thallium silver hydride (Tl3AgH4) [Imm2]; PET-OMat-S (machine-learned potential); atomic volume: 18.5 A^3/atom
rhombohedral BaTiO3; LAK; atomic volume: 13.3 A^3/atom [experiment: volume 12.83 Å³/atom (diffraction)]
C8H6N2O2Te4 [P-1]; r2SCAN+D3(BJ); atomic volume: 14.6 A^3/atom
hafnium cobalt germanide (HfCoGe) [Pnma], +2.4% equibiaxial strain in (001); MACE-MPA-0 (machine-learned potential); atomic volume: 15.7 A^3/atom
Ca3GeO5 [P-43m]; rigid-ion Morse (force field); atomic volume: 14.8 A^3/atom
PbSn2HgTe4 [P2/m]; PBEsol; atomic volume: 30.6 A^3/atom
tungsten selenide (WSe2) [P21/m]; r2SCAN+D3(BJ); atomic volume: 21.6 A^3/atom [experiment: WSe2 (P63/mmc): volume 20.26 Å³/atom (diffraction)]
Sn3Ge12Pb [P3m1]; optPBE-vdW; atomic volume: 27.6 A^3/atom